Computed values

ordered Sc0.5Al0.5N (R3m, #160) / rSCAN / effective mass of electrons 1.90 m₀
ZnTe (F-43m, #216) / DFT (LDA) / effective mass of electrons 0.08 m₀ [expt.: electron mass = 0.12 m_e (cubic (Td), single crystal)]
Al2GaN3 (I4/mmm, #139) / rev-vdW-DF2 / effective mass of electrons 0.46 m₀
RbLiSe (P4/nmm, #129) / DFT (r2SCAN) / effective mass of electrons 0.29 m₀
zinc blende AlP (F-43m, #216), biaxially strained by +0.5% in the (001) plane / DFT-PBE (remark: doubtful: the result may have an error that comes from the set-up or the analysis) / effective mass of electrons 0.34 m₀
MgZn2O3 (I-4m2), +4.5% uniaxial strain along [001], other dimensions held / PBE+D3(BJ) / effective mass of electrons 0.22 m₀
hexagonal diamond Si (P63/mmc), at 2 GPa / rSCAN / effective mass of electrons 0.27 m₀ [expt.: Si (Fd-3m) at ambient pressure: electron mass = 0.26 mₑ (a conductivity mass)]
CuAu-ordered Ga0.5Al0.5N / TPSS / effective mass of electrons 0.24 m₀
LuScP2O8 (I-4m2, #119) / mBJ / effective mass of electrons 6.09 m₀
CsHgF3 (Pm-3m, #221), in the CsCdF3 lattice / optB88-vdW / effective mass of electrons 0.33 m₀
zinc blende Si0.5Ge0.5 (F-43m, #216) / DFT (LDA) / effective mass of electrons 0.26 m₀
zinc blende CdTe, biaxially strained by -0.5% in the (110) plane / DFT-PBEsol / effective mass of electrons 0.05 m₀ [expt.: unstrained CdTe (zincblende, F-43m): electron mass = 0.11 m_e (300 K)]